When cubic cesium strontium chloride is calculated with r²SCAN+rVV10, the volume is 35.6 Å^3/atom. We ran r2SCAN meta-GGA on triclinic B1 Na1 O6 Si2 (P1, #1) and found that its volume is 12.3 Å^3/atom. When tetragonal Be2 Co1 Cu1 (P4/mmm, #123) is calculated with r2SCAN meta-GGA, the volume is 9.0 Å^3/atom. When orthorhombic Ca1 Ir1 Rh1 (Imma, #74) is calculated with r²SCAN+rVV10, the volume is 17.5 Å^3/atom. We ran r²SCAN+rVV10 on monoclinic Cd7 In2 Te10 (C2, #5) and found that its volume is 35.0 Å^3/atom. We ran r2SCAN meta-GGA on orthorhombic Al1 Ge2 Y2 (Immm, #71) and found that its volume is 21.4 Å^3/atom. When hexagonal SbCl5 (antimony(V) chloride) (P63/mmc, #194) is calculated with r²SCAN+D4, the volume is 31.4 Å^3/atom. Experiment gives it a volume of 31.50 Å³/atom (diffraction). We ran r2SCAN meta-GGA on monoclinic ruthenium tetraphosphide and found that its volume is 15.5 Å^3/atom. In experiments on RuP4 (P-1), the volume is 15.44 Å³/atom (diffraction). We ran r2SCAN meta-GGA on DyHgPb (P-62m) and found that its volume is 26.7 Å^3/atom. When CaYAgS3 (R3m) is calculated with r2SCAN meta-GGA, the volume is 23.4 Å^3/atom. When orthorhombic B4 Fe1 Mg1 (Cmmm, #65) is calculated with r2SCAN meta-GGA, the volume is 8.5 Å^3/atom. When orthorhombic I1 Lu1 Se1 (Pmmn, #59) is calculated with r²SCAN+D4, the volume is 34.2 Å^3/atom. We ran r2SCAN meta-GGA on orthorhombic C2 Cr1 La1 (Pnma, #62) and found that its volume is 14.5 Å^3/atom. When trigonal B8 Ge3 Mo1 Nb6 (P3m1, #156) is calculated with r2SCAN meta-GGA, the volume is 11.7 Å^3/atom. We ran r2SCAN meta-GGA on orthorhombic In1 Nb1 O6 W1 (Imma, #74) and found that its volume is 15.6 Å^3/atom. We ran r2SCAN meta-GGA on tetragonal La1 Mg1 Zn2 (P4/mmm, #123) and found that its volume is 21.6 Å^3/atom. When monoclinic SbSI (antimony sulphoiodide) (C2/m, #12) is calculated with optB86b-vdW, the volume is 32.2 Å^3/atom. Experimentally, SbSI (Pnma) has a volume of 29.49 Å³/atom (diffraction). We ran DFT (PBEsol) on tetragonal Ba1 Cd2 Pt2 (I4/mmm, #139) and found that its volume is 23.1 Å^3/atom. We ran r2SCAN meta-GGA on MgAl2Ge2 (P-3m1) and found that its volume is 19.7 Å^3/atom. We ran r²SCAN+D4 on MoO3·H2O (C2) and found that its volume is 10.5 Å^3/atom. When Ca2Cd2P2Te (R-3m) is calculated with r²SCAN+rVV10, the volume is 24.7 Å^3/atom. We ran r2SCAN meta-GGA on rhombohedral Al3 Dy2 Ti1 (R-3m, #166) and found that its volume is 20.8 Å^3/atom. When hexagonal S2 Sn1 Ta1 (P63/mmc, #194) is calculated with r2SCAN meta-GGA, the volume is 21.0 Å^3/atom. Experiment gives S2 Sn1 Ta1 (P63/mmc) a volume of 20.49 Å³/atom (diffraction). When Cs2Cu3Se3 (Cm) is calculated with DFT (PBEsol), the volume is 29.0 Å^3/atom. We ran DFT (PBEsol) on tetragonal As2 Cs1 H1 Ti2 (P4/mmm, #123) and found that its volume is 21.1 Å^3/atom. When hexagonal Ag1 Bi1 K2 (P63/mmc, #194) is calculated with r²SCAN+rVV10, the volume is 33.5 Å^3/atom. In the lab, Ag1 Bi1 K2 (C2221) shows a volume of 35.01 Å³/atom (diffraction). When orthorhombic La2 Pb1 S4 (Pnma, #62) is calculated with r²SCAN+rVV10, the volume is 26.5 Å^3/atom. We ran HSE06 hybrid DFT on K2AgSb (Cmcm) and found that its volume is 35.0 Å^3/atom. In experiments on K2AgSb (C2221), the volume is 33.97 Å³/atom (diffraction). We ran r2SCAN meta-GGA on tetragonal Cd4 La2 O2 Rh3 (I4/mmm, #139) and found that its volume is 19.6 Å^3/atom. When rhombohedral La1 N2 Sr2 (R-3m, #166) is calculated with DFT (PBEsol), the volume is 24.2 Å^3/atom. We ran r2SCAN meta-GGA on tetragonal Ca11 O18 S1 Si4 (I4/mmm, #139) and found that its volume is 14.1 Å^3/atom. In the lab, Ca11 O18 S1 Si4 (I-4m2) shows a volume of 14.18 Å³/atom (diffraction). We ran r²SCAN+rVV10 on orthorhombic Cd1 La1 Li1 Sb2 (Cmc21, #36) and found that its volume is 27.3 Å^3/atom.